First-principles data

| crystal | symmetry | case | observed | method | remark | atomic volume [Å^3/atom] |
|---|---|---|---|---|---|---|
| Sr2CuAgP2 | #187 | - | - | PBEsol | - | 21.4 |
| Ir3Ga | Cmmm | - | - | mBEEF | - | 13.6 |
| Zn2CdHgS3Se | #6 | under biaxial strain of -2.4% in the (001) plane | - | HSE06 | - | 22.9 |
| V2Pt3Zn | #123 | +1.5% strain applied along the [001] axis | - | SevenNet-l3i5 (machine-learned potential) | - | 14.5 |
| V2PdCuS4 | #164 | - | - | r2SCAN | - | 15.9 |
| Mg4ZnS4Te | #82 | - | - | r2SCAN | - | 23.8 |
| 3R-molybdenum disulphide | #160 | +1.5% strain applied along the [11-20] axis | unstrained MoS2 (R3m): volume 17.68 Å³/atom (diffraction) | rev-vdW-DF2 | - | 18.0 |
| Au4BC | #123 | - | - | HSE06 | - | 15.0 |
| Zn2Sn2S3Se | #8 | - | - | r2SCAN | - | 24.7 |
| Ti4In2CO | #164 | - | - | r2SCAN | - | 14.7 |
| In4GaAs3Sb2 | #160 | under biaxial strain of +1.5% in the (11-20) plane | - | r²SCAN+rVV10 | - | 30.1 |
| GaSbSeTe2 | #12 | - | - | HSE06+D3(BJ) | doubtful: it relaxed to a cell whose proportions differ from the given one's by over 8% | 27.7 |
| La2MnSn | #160 | - | - | r2SCAN | not the ground state | 29.2 |
| MoAgNi2 | #25 | - | - | revTPSS | - | 13.1 |
| AgZrRuRh | #216 | - | - | r2SCAN | - | 16.2 |
| AgZn2AlSO3 | #8 | - | - | PBEsol | - | 13.7 |
| Pb5ZnS3Se3 | R3 | - | - | r²SCAN+rVV10+SOC | - | 31.8 |
| HfZrCTe | P-6m2 | - | - | PBEsol | - | 17.3 |
| Ta10ZrV | #12 | - | - | r2SCAN | - | 18.0 |
| Cd2HgZnSe4 | #8 | under biaxial strain of -1.6% in the (001) plane | - | HSE06 | - | 27.2 |
| NbRh2Al3 | #123 | under biaxial strain of -2% in the (001) plane | - | OFR2 | - | 14.0 |
| Ta2W2Co | #139 | - | - | r²SCAN+rVV10 | not the ground state | 15.7 |
| molybdenum mononitride | #194 | under biaxial strain of -2.4% in the (10-10) plane | unstrained MoN (P63mc): volume 10.01 Å³/atom (diffraction) | HSE06 | - | 9.5 |
| In2HfBr2I4 | #12 | - | - | PBEsol | - | 35.6 |
| LuCuO2 | #194 | under biaxial strain of -1.5% in the (10-10) plane | - | SevenNet-l3i5 (machine-learned potential) | - | 14.3 |
| Cu2ZnGeTe4 | I-4 | -0.5% biaxial strain in the (110) plane | - | BEEF-vdW | - | 28.7 |
| BaGa | Cmcm | - | - | LDA | doubtful: it relaxed to a cell whose proportions differ from the given one's by over 8% | 31.7 |
| La3As2S | #164 | - | - | mBEEF | - | 28.1 |
| cubic perovskite BaMoO3 | #221 | - | - | r²SCAN+rVV10 | - | 13.1 |
| BeCd3Se2Te2 | #42 | - | - | SG4 | - | 27.6 |
| Ta3Ti2CN4 | P-6m2 | - | - | r2SCAN | - | 10.6 |
| Sn4Se3Te | R-3m | +0.75% biaxial strain in the (0001) plane | - | HISS | - | 28.4 |